Simulation summary

DFT (PBEsol) run on BaPbZr₂O₆ in I-42m, #121 finished: calculated smallest direct gap = 3.286 eV
vdW-DF-C09 run on Hf₂TiO₆ in I4/mmm, #139, under an applied pressure of 8 GPa finished: calculated smallest direct gap = 1.558 eV
DFT (PBEsol) run on Ca₂OsH₆ in Fm-3m, #225 finished: calculated smallest direct gap = 2.634 eV
hybrid DFT (HSE06) run on GeBi₂Te₄ in R-3m, #166, -1% isotropic strain within the (0001) plane finished: calculated smallest direct gap = 0.987 eV [experiment: unstrained GeBi2Te4 (R-3m): band gap 0.2 eV]